First-principles data

* ilmenite-type CuVO3 (R-3): r2SCAN+rVV10 shear modulus 44 GPa, Young's modulus 121 GPa
* TlZn4As3 (R-3m, rhombohedral): r2SCAN+rVV10 shear modulus 27 GPa, Young's modulus 68 GPa
* KBOS (Ima2): r2SCAN+rVV10 shear modulus 11 GPa, Young's modulus 28 GPa
* PbLu3B (Pm-3m, cubic): DFT (r2SCAN) shear modulus 63.4 GPa, Young's modulus 148 GPa
* Hg2Hf6Se (P-62m, hexagonal): DFT (r2SCAN) shear modulus 53 GPa, Young's modulus 139 GPa
* WNBr3 (P-1, triclinic): r2SCAN+rVV10 shear modulus 8 GPa, Young's modulus 20 GPa
* ThBC (C2/m, monoclinic): DFT (r2SCAN) shear modulus 74 GPa, Young's modulus 188 GPa
* LiMgRhSi (F-43m): DFT (r2SCAN) shear modulus 48 GPa, Young's modulus 126 GPa
* Mo2Ti5C3N4 (R-3m, rhombohedral): DFT (r2SCAN) shear modulus 208 GPa, Young's modulus 511 GPa
* Mn2ScB2 (I4/mmm, tetragonal): DFT (r2SCAN) shear modulus 121 GPa, Young's modulus 283 GPa
* Ru2EuSb2 (I4/mmm, tetragonal): DFT (r2SCAN) shear modulus 48 GPa, Young's modulus 124 GPa
* Ag3RbTe2 (P-1, triclinic): r2SCAN+rVV10 shear modulus 11.9 GPa, Young's modulus 31.5 GPa
* Y2Ir5B4 (Fmmm): DFT (r2SCAN) shear modulus 121 GPa, Young's modulus 309 GPa
* PaAsTe (I4/mmm, tetragonal): r2SCAN+rVV10 shear modulus 50 GPa, Young's modulus 125 GPa
* LaYNiZn3 (Cm): DFT (PBE) shear modulus 16 GPa, Young's modulus 44 GPa
* CuNi2Zr (Cmcm, orthorhombic): DFT (r2SCAN) shear modulus 57.7 GPa, Young's modulus 156 GPa
* LiReOs2 (Fm-3m): DFT (r2SCAN) shear modulus 139 GPa, Young's modulus 362 GPa
* ThTiF8 (Pm): r2SCAN+rVV10 shear modulus 21 GPa, Young's modulus 52 GPa
* α-Fe2O3 (R-3c): r2SCAN+U shear modulus 93 GPa, Young's modulus 243 GPa; vs lab value: shear modulus = 92.8 GPa (hematite, isotropic mean value for mineral), Young's modulus = 228 GPa (298 K)
* beta-arsenic tritelluride: r2SCAN+rVV10 shear modulus 23 GPa, Young's modulus 55 GPa
* ZnTi (Fd-3m, cubic): DFT (r2SCAN) shear modulus 42 GPa, Young's modulus 112 GPa
* ZrLa4Sb5 (I4/m, tetragonal): DFT (r2SCAN) shear modulus 35 GPa, Young's modulus 88 GPa
* AlCo3 (Pm-3m, cubic): DFT (r2SCAN) shear modulus 54 GPa, Young's modulus 144 GPa
* AlTlAs2O6 (P312, trigonal): r2SCAN+rVV10 shear modulus 33 GPa, Young's modulus 80 GPa